We ran PET-OMat-S (machine-learned potential) on Lu3NiGa2In3 [No. 189] and found that its volume is 20.9 Å³/atom. We ran HISS on Sr2InBi5 [Cmmm] (remark: doubtful: it relaxed to a cell whose proportions differ from the given one's by over 8%) and found that its volume is 31.1 Å³/atom. We ran BEEF-vdW on Co4Ni [Immm] (+0.8% biaxial strain in the (100) plane) and found that its volume is 11.1 Å³/atom. When In7GaTe3Se5 [No. 156] (P = 1.5 GPa) is calculated with PET-MAD-S 1.6+D3(BJ) (machine-learned potential), the volume is 29.5 Å³/atom. We ran PET-MAD-S 1.6 (machine-learned potential) on GaAl3N2As2 [No. 8] (-1.5% biaxial strain parallel to (010)) and found that its volume is 15.5 Å³/atom. We ran DFT-LDA on PNO2F6 [C2/m] (at 0.5 GPa) and found that its volume is 9.7 Å³/atom. When BaIrSn [No. 129] is calculated with HSE06 hybrid DFT, the volume is 28.6 Å³/atom. We ran DFT-LDA on CrAu2 [I4/mmm] (+1.2% uniaxial strain along [001]) and found that its volume is 15.7 Å³/atom. We ran GGA-PBEsol on Pb2MgZnTe4 [No. 47] and found that its volume is 29.3 Å³/atom. We ran r²SCAN+D3(BJ) on C22H24S2 [No. 2] (P = 0.5 GPa) and found that its volume is 8.7 Å³/atom. In experiments on C22H24S2 (P-1) at ambient pressure, the volume is 9.79 Å³/atom (300 K, diffraction). We ran PET-MAD-S 1.6 (machine-learned potential) on WMoGeSi3 [No. 99] (+2.25% biaxial strain parallel to (001)) and found that its volume is 14.3 Å³/atom. We ran r²SCAN+D3(BJ) on CB4Cl6O [No. 160] (P = 1 GPa) and found that its volume is 19.7 Å³/atom. Measurements on CB4Cl6O (R3m) at ambient pressure find a volume of 22.69 Å³/atom (292 K, diffraction).